Within HSE06 hybrid DFT, BeSeO4 (I-4, #82) (temperature: 300) is found to have a BTE-calculated κ_latt in the direction of easiest heat flow at 300 K (DFT-HSE06) of 16.24 W/m·K, a Tr(κL)/3 of the isotope-pure crystal at 300 K from the phonon Boltzmann equation with HSE06 of 14.75 W/m·K, a four-phonon scattering fraction for heat-carrying phonons at 300 K (BTE, HSE06) of 28.1 %, a κ-weighted median phonon MFP (HSE06, BTE, 300 K) of 28.8 nm, an aa component of the lattice thermal conductivity tensor at 300 K (phonon Boltzmann equation, DFT-HSE06) of 16.24 W/m·K and a HSE06-BTE κl ∥ b at 300 K of 16.24 W/m·K.
Within r²SCANh, Ti3Bi2O9 (C2/c, #15) is found to have a formation enthalpy of -2.59 eV per atom.
Within HSE06 hybrid DFT, marcasite-type RuTe2 (Pnnm, #58) is found to have a highest zone-centre vibrational wavenumber from HSE06, excluding the LO shift of 253 cm⁻¹, an IR intensity of the strongest mode (HSE06) of 289 km/mol per formula unit, a total IR intensity per unit volume (HSE06) of 13.10 km/mol per Å³, a HSE06 intensity of the strongest IR band as a share of the total IR intensity of 33 % and a ν (strongest IR line, HSE06) of 253 cm⁻¹. In the lab, RuTe2 (Pa-3) shows a highest zone-centre phonon of 247 cm⁻¹ (single crystal, 80 K, far-infrared reflectance peak).
TiO7N2 (Cmc21, #36) was studied in r²SCAN+rVV10, where its atomic volume equals 12.0 Å³ per atom.
BeZn4O5 (Imm2, #44) was studied in r2SCAN meta-GGA, where its atomic volume equals 10.7 Å³ per atom.
Within GW (G₀W₀@r²SCAN), BeHgTe2 (Pna21, #33) (start: r²SCAN) is found to have a calculated Eg of 2.16 eV.
an Al2BeGeN4(213) slab (I-42m, #121) was studied in r2SCAN meta-GGA (remark: may be polar), where its γ_surf equals 3.05 J m⁻².
Y2O2S (P63/mmc) was studied in r2SCAN meta-GGA, where its calculated Eg equals 3.26 eV. Measurements on Y2O2S (P-3m1) find a band gap of 4.7 eV.